Q: What does PBEsol give for TiWO$_5$ [I4mm, no. 107]?
A: The electron effective mass is 0.37 mₑ.

Task: estimate the PBEsol result for AuCuPdSn [P3m1, no. 156].
Answer: lattice constant a 4.064 Å, c lattice constant 5.101 Å, density 11.05 g/cc and nearest-neighbor distance averaged over all atoms 2.530 Å

Task: estimate the PET-OMat-S (machine-learned potential) result for Ta$_3$NbO$_8$ [P2/m, no. 10].
Answer: volume per atom 12.1 Å³/atom

Task: estimate the PET-OMat-S (machine-learned potential) result for HfSnO$_4$ [P2$_1$2$_1$2, no. 18].
Answer: volume per atom 12.4 Å³/atom

Task: estimate the GW (G0W0 from PBE) result for Sc$_2$InYN$_4$ [P2/m, no. 10].
Answer: calculated E$_g$^dir 1.561 eV

Task: estimate the PW91 result for MgCdSTe [P3m1, no. 156] ((0001) in-plane biaxial strain of +3%).
Answer: calculated E$_g$^dir 0.644 eV

Q: What does PBEsol give for NaLiNb$_2$O$_6$ [R3, no. 146] (2 GPa)?
A: The ε(0) is 40.5.

Q: What does PBEsol give for SiGe [P3m1, no. 156] (+0.75% shear deformation between [1-100] and [0001]) (remark: doubtful: the gap is so narrow that the bands may be inverted)?
A: The electron effective mass is 0.23 mₑ.

In the lab, MgZnO2 (alloy, P63mc) shows a band gap of 4.5 eV (film).
Q: What does GW (G0W0 from PBE) give for MgZnO2 [P3m1]?
A: The calculated E$_g$^dir is 3.564 eV.

Task: estimate the PBE+D3 result for alpha-Ga$_4$GeO$_8$ ((010) in-plane biaxial strain of +1%).
Answer: calculated band gap 2.11 eV

Task: estimate the PBE0@PBE result for Zn4S3Se [P3m1] (+2% biaxial strain in the (0001) plane).
Answer: calculated band gap 3.17 eV

Task: estimate the PBEsol result for RuTiS$_4$ [Cmmm, no. 65] (7.5 GPa).
Answer: DOS near E$_F$ (about ±0.2 eV) 0.606 states/eV per atom

Task: estimate the AM05 result for Cd$_2$SnSiO$_6$ [R3, no. 146] ((10-10) in-plane biaxial strain of -3.6%).
Answer: electron effective mass 0.22 mₑ

Q: What does r2SCAN+D3(BJ) give for AlNbAs$_2$Cl$_2$ [P2/m, no. 10]?
A: The mean bond length between the Cl site and its 3 nearest neighbours is 2.549 Å.

Task: estimate the PET-OMat-S (machine-learned potential) result for ZrSiC$_2$ [P3m1, no. 156].
Answer: volume per atom 13.5 Å³/atom

Q: What does PBEsol give for SnSi$_3$O$_8$ [P3, no. 143]?
A: The electron effective mass is 0.75 mₑ.

Task: estimate the PBEsol result for In$_4$Al$_3$GaO$_{12}$ [R3, no. 146] (remark: doubtful: it includes the strain energy of another functional's geometry).
Answer: E$_{form}$ -2.21 eV per atom

Task: estimate the PET-OMAD-S (machine-learned potential) result for defect chalcopyrite CdIn2Se4 [I-4] (+3.6% biaxial strain in the (100) plane).
Answer: E(ε) − E(0) 7.727 meV/atom and mean in-plane stress (negative in compression) 1.151 GPa

Experimentally, Ba2MnMoO6 (Fm-3m) has a volume of 13.69 Å³/atom (diffraction).
Task: estimate the PBE result for Ba$_2$MnMoO$_6$ [I4/mmm, no. 139] (remark: not the ground state).
Answer: volume per atom 13.8 Å³/atom

Q: What does MS2 give for GeSi$_3$C$_4$ [P3m1, no. 156]?
A: The calculated band gap is 2.24 eV.

Q: What does HSE06 give for tetragonal perovskite PbTiO$_3$?
A: The calculated band gap is 3.25 eV.

Q: What does r2SCAN+rVV10 give for WMoS$_2$Se$_2$ [P-6m2, no. 187] ((0001) in-plane biaxial strain of -3%)?
A: The E(ε) − E(0) is 30.91 meV/atom and the mean in-plane stress (negative in compression) is -8.900 GPa.

Q: What does PBE give for cubic perovskite LaAlO$_3$ (+3% strain along [001], no Poisson relaxation)?
A: The E(ε) − E(0) is 8.948 meV/atom and the axial stress under uniaxial loading (tensile positive) is 8.633 GPa.

Q: What does PBE give for Ga$_2$NP [P3m1, no. 156]?
A: The volume per atom is 16.1 Å³/atom.

Task: estimate the PET-OMat-S (machine-learned potential) result for HfTiAl3C4 [P-6m2] (remark: without LO-TO splitting).
Answer: highest optical phonon frequency at Γ 836 cm-1

Q: What does PBEsol give for In$_3$AlSb$_4$ [Cm, no. 8] ((010) in-plane biaxial strain of +1%)?
A: The calculated band gap is 0.00 eV.

Task: estimate the AM05 result for ScCdInO4 [R3m] (+2.4% biaxial strain in the (0001) plane).
Answer: volume per atom 14.3 Å³/atom

Task: estimate the PET-OMat-S (machine-learned potential) result for TaVMoO$_8$ [Cm, no. 8] ((100) in-plane biaxial strain of -3%).
Answer: E(ε) − E(0) 18.86 meV/atom and mean in-plane stress (negative in compression) -7.787 GPa

Task: estimate the MACE-MPA-0 (machine-learned potential) result for Ir$_2$NiCu [I4/mmm, no. 139].
Answer: E$_{form}$ 0.15 eV per atom

Task: estimate the CHGNet 0.3.0 (machine-learned potential) result for matlockite PbFCl (-2.25% biaxial strain in (001), no Poisson relaxation).
Answer: E(ε) − E(0) 7.497 meV/atom and mean in-plane stress (negative in compression) -2.790 GPa

Task: estimate the PBE result for β-Sn ((001) in-plane biaxial strain of -1%).
Answer: strain perpendicular to the (001) plane 0.578 %

Task: estimate the r²SCAN result for CSi$_3$ [R-3m, no. 166].
Answer: DOS near E$_F$ (about ±0.2 eV) 0.371 states/eV per atom and average v$_F$ 7.294 10⁵ m/s